{"formula": "Se", "sg": "P3121", "case": "-1% uniaxial strain along [11-20]", "xc": "DFT (LDA)", "atomic volume [Å^3/atom]": 22.8, "lab value": "unstrained Se (P3121): volume = 26.10 Å³/atom (diffraction)"}
{"formula": "ordered In0.25Al0.75P0.5As0.5", "sg": "Pmm2", "case": "+3% biaxial strain in the (010) plane", "xc": "GFN1-xTB (tight binding)", "atomic volume [Å^3/atom]": 23.5}
{"formula": "CdHfMoO6", "sg": "P312", "xc": "LDA+U", "atomic volume [Å^3/atom]": 12.3}
{"formula": "ordered InAs0.25P0.75", "sg": "Pm", "xc": "GFN1-xTB (tight binding)", "atomic volume [Å^3/atom]": 26.9}
{"formula": "NiCuAl", "sg": "P3m1", "xc": "DFT-PBEsol", "atomic volume [Å^3/atom]": 12.0}
{"formula": "ordered Ge0.25Si0.75", "sg": "Pmma", "xc": "PET-OMAD-S (machine-learned potential)", "atomic volume [Å^3/atom]": 20.6}
{"formula": "CrMoN2", "sg": "Pmma", "xc": "DFT-PBEsol", "remark": "doubtful: the cells may differ in a second way, such as a distortion that only some of them made, so their differences needn't come from the stated change", "atomic volume [Å^3/atom]": 8.9}
{"formula": "NaLiNb2O6", "sg": "Cmmm", "xc": "DFT-PBE", "atomic volume [Å^3/atom]": 11.9}
{"formula": "WSSe", "sg": "P-6m2", "case": "+2.4% biaxial strain in the (0001) plane", "xc": "GFN1-xTB (tight binding)", "atomic volume [Å^3/atom]": 18.6}
{"formula": "PbGeSSe", "sg": "Amm2", "xc": "rev-vdW-DF2", "atomic volume [Å^3/atom]": 24.3}
{"formula": "AlW3", "sg": "P2/m", "xc": "SevenNet-0 (machine-learned potential)", "atomic volume [Å^3/atom]": 15.8}
{"formula": "fcc In", "xc": "DFT-PBEsol", "atomic volume [Å^3/atom]": 25.6, "lab value": "In (I4/mmm): volume = 26.02 Å³/atom (diffraction)"}
{"formula": "Hf3Zn", "sg": "Pmm2", "xc": "DFT-PBEsol", "atomic volume [Å^3/atom]": 19.6}
{"formula": "BiOBr", "sg": "Pnma", "case": "+0.75% biaxial strain in the (001) plane", "xc": "DFT-r2SCAN", "atomic volume [Å^3/atom]": 22.7, "lab value": "unstrained BiOBr (P4/nmm): volume = 20.64 Å³/atom (diffraction)"}
{"formula": "Si2CGe", "sg": "Pm", "case": "-1.5% biaxial strain in the (001) plane", "xc": "PET-MAD-S 1.6 (machine-learned potential)", "atomic volume [Å^3/atom]": 14.5}
{"formula": "TaTiS2Te2", "sg": "P-6m2", "xc": "PBE+D3(BJ)", "atomic volume [Å^3/atom]": 21.4}